DFT results

crystal, symmetry, case, method, remark, result, expt.
hexagonal Co2Pd, P-62m, "(10-10) facet, 15.5 Å film", HSE, -, calculated Eg 0.00 eV, -
monoclinic YNiAu, P2_1/c, "(001) facet, 3.4 Å film", r²SCAN, -, γ_surf 1.51 J m⁻², -
Ti2MoAl, P4/mmm, "(110) surface, 11.4 Å film", r²SCAN, -, calculated Eg 0.00 eV, -
hexagonal MgCo6AsP3, P-6m2, "Mn dopant on a Co site (MnCo) (4-fold site), 1 in 18", r²SCAN, doubtful: the reference from which the result counts may be unsound, energy of substitution 0.59 eV, -
tetragonal ErTiGe, P4/nmm, -, WC, -, net magnetization 0.92 Bohr magnetons per atom, "saturation moment per atom 2.767 μB (polycrystal, in a saturating field, 2 K, magnetisation isotherm up to 7 T)"
Y5Bi4Se, I4/m, "(100) surface, 14.5 Å film", GGA-PBEsol, -, γ_surf 0.79 J m⁻², -
trigonal ZrTa3Al2C2, P3m1, "neutral Zr vacancy (VZr), 32-atom cell, from the pure elements", GGA-PBEsol, -, ΔEf 4.57 eV, -
4Hb-TaSe2, -, "O dopant on a Se site (OSe) (site 2 of 2), 1 in 24", r2SCAN+D3(BJ), -, energy of substitution -1.86 eV, -
1T-TiSe2, -, -, r2SCAN+D3(BJ), -, cell parameter a 3.534 Å; length of lattice vector c 6.047 Å, a = 3.533 Å
rhombohedral GaF3, R-3c, "(10-10) facet, 5.8 Å film", HSE, -, calculated Eg 6.61 eV, "bulk GaF3 (rhombohedral, R-3c): band gap 9.6 eV"
tetragonal VCu2, I4/mmm, "(100) facet, 8.8 Å film", r2SCAN+D3(BJ)-ATM, -, work function φ 4.32 eV, -
KCdFBr2, P21/m, -, r²SCAN, -, cell volume per atom 28.6 Å³/atom, -
tetragonal ordered Sc3In0.5Ga0.5, P4/mmm, "neutral Ga vacancy (VGa), 32-atom cell, from the pure elements", LDA, doubtful: it includes the strain energy of another functional's geometry, ΔEf 3.71 eV, -
monoclinic ordered TiSnS2.5Se1.5, Cm, "neutral S vacancy (VS) (site 3 of 4), 24-atom cell", HSE, -, calculated energy separation between the highest filled and lowest empty states 0.000 eV, -
orthorhombic ordered FeCo2Si0.5Ge1.5, Pmm2, -, r²SCAN, -, net magnetization 0.64 Bohr magnetons per atom, -
cubic Ba2WAlO6, Fm-3m, -, r²SCAN, -, DOS within ~0.4 eV of EF 0.460 states/eV per atom, -